* Hf2ScN (P63/mmc), -3% biaxial strain in the (10-10) plane: r2SCAN (remark: doubtful) E_strained − E_unstrained 29.66 meV per atom
* Al2GaPAs2 (Imm2): GFN1-xTB (tight binding) volume per atom 22.1 Å^3/atom
* Ti2V2SSe7 (P3m1), at the lattice parameters of Ti2Mo2SSe7: rev-vdW-DF2 density of states N(E) averaged over approximately E_F ± 0.4 eV 0.471 states/eV per atom, degree of spin polarisation around E_F -13.76 %, max. atomic spin moment m_s 0.915 Bohr magnetons
* Ag2CdSiO4 (I-4): rMGGAC calculated band gap 0.33 eV
* LaAsS (Pnma): PET-MAD-S 1.6 (machine-learned potential) E_f -1.92 eV per atom
* YFe2C6 (P-31m): LDA (remark: doubtful: the cell's symmetry or starting geometry may have kept it from a lower structure) density of states N(E) averaged over approximately E_F ± 0.2 eV 0.532 states/eV per atom
* UOsGa5 (P4/mmm): CHGNet 0.3.0 (machine-learned potential) volume per atom 18.3 Å^3/atom
* Mg2Co3Ga (R-3m): TPSS density of states N(E) averaged over approximately E_F ± 0.2 eV 0.580 states/eV per atom, degree of spin polarisation around E_F -37.66 %, max. atomic spin moment m_s 1.383 Bohr magnetons
* HgTe (P6_3/mmc), under 4 GPa pressure: r2SCAN real part of the complex refractive index at 589 nm 3.344, real part of the complex refractive index at 193 nm 1.167, extinction coefficient k at 193 nm 1.707 [lab value: HgTe (F-43m) at ambient pressure: refractive index = 3.7]
* MnWCo3 (Cc): PBEsol E_f 0.08 eV per atom
* β-InSe, uniaxial strain ε = +1% along [0001]: optB86b-vdW calculated band gap 0.43 eV [lab value: unstrained InSe (P63/mmc): band gap = 1.28 eV]
* C4N5S3 (P-1), (100) in-plane biaxial strain of +1%: r2SCAN+D3(BJ) unit cell dimension a 4.117 Å, b lattice parameter 8.487 Å, cell parameter along the c axis 10.01 Å, crystallographic density D_x 2.169 g/cm^3, average nearest-neighbor distance 1.427 Å, minimum distance from S to its nearest neighbors 1.619 Å [lab value: C4N5S3 (P-1): a = 4.446, b = 8.407, c = 9.671 Å (single crystal, 293 K, single-crystal X-ray diffraction, on the paper's own axes)]
* TiMoReS6 (P3m1), under 2 GPa pressure: HISS calculated band gap 0.00 eV
* CaGa4O7 (C2/c), uniaxial strain ε = +2.4% along [100]: r2SCAN calculated band gap 3.28 eV
* Ge7Si4C3 (R3m), (0001) in-plane biaxial strain of +2.4%: PET-OMat-S (machine-learned potential) volume per atom 18.2 Å^3/atom
* CaMgCu4O6 (Pmm2): r2SCAN (remark: doubtful: it includes the strain energy of another functional's geometry) E_f -1.51 eV per atom
* L12 CrPt3 (Pm-3m), +3% biaxial strain in the (110) plane, other dimensions held: r2SCAN total magnetic moment per atom 0.75 Bohr magnetons per atom [lab value: CrPt3 (Pm-3m): net moment = 0.63 μB/atom (from the magnetisation, on an annealed alloy)]
* LiTi3O6 (Cm): AM05 (remark: doubtful: it includes the strain energy of another functional's geometry) E_f -3.05 eV per atom
* 4H-ZnS: vdW-DF2 volume per atom 21.6 Å^3/atom [lab value: volume = 19.81 Å³/atom (4-layer polytype, diffraction)]
* Ag3RuF7 (Cm): LDA total magnetic moment per atom 0.18 Bohr magnetons per atom
* Mg2SnSiN4 (I-4): PBEsol E_f -0.82 eV per atom
* Ag2CdGeTe3S (Cm), Cm-type order, 67% pairs of dissimilar atoms: PBEsol relative energy taking the P1 atomic ordering with 67% unlike-species pairs as zero 3.183 meV per atom
* MgSiO3 (P2_1/c): r2SCAN calculated band gap 5.66 eV [lab value: MgSiO3 (enstatite, Pbca): band gap = 8.8 eV (300 K, normal-incidence specular reflectance)]
* HfTaNb2Ni4Si8 (I4mm), nonmagnetic calculation: OFR2 (remark: doubtful: it includes the strain energy of another functional's geometry) total energy relative to the FM-initialised calculation 8.81 meV per Ni atom
* V3GaC (Pm-3m), at the lattice parameters of Ti3GaC: r2SCAN average nearest-neighbor distance 2.245 Å, average of the 2 shortest interatomic distances from the V site 2.073 Å
* O1-NiO2 (P-3m1), +3.38% shear strain between [11-20] and [1-100]: DD-r2SCANH calculated lowest direct bandgap 2.320 eV
* Zn4SSe3 (Pc): PET-MAD-S 1.6 (machine-learned potential) E_f -0.90 eV per atom
* 1T-ZrTe2 (P-3m1), -1% uniaxial strain along [11-20]: LDA density of states N(E) averaged over approximately E_F ± 0.2 eV 0.322 states/eV per atom, average electron speed at the Fermi level 4.500 10⁵ m/s
* CaCuAuGeS4 (C2): AM05 calculated band gap 0.59 eV
* BeZnO2 (I-42d): MACE-MPA-0 (machine-learned potential) elastic stiffness c44 114.1 GPa, Poisson's ratio (Voigt–Reuss–Hill average) 0.287, v_L (polycrystal) 7.376 km s⁻¹, speed of sound (shear waves, polycrystal) 4.034 km s⁻¹, elastic Debye temperature θ_D 636.0 K
* IrNiP (P4/nmm): HSEsol calculated band gap 0.00 eV
* AgCu2Ga5 (Cm): rev-vdW-DF2 density of states N(E) averaged over approximately E_F ± 0.2 eV 0.296 states/eV per atom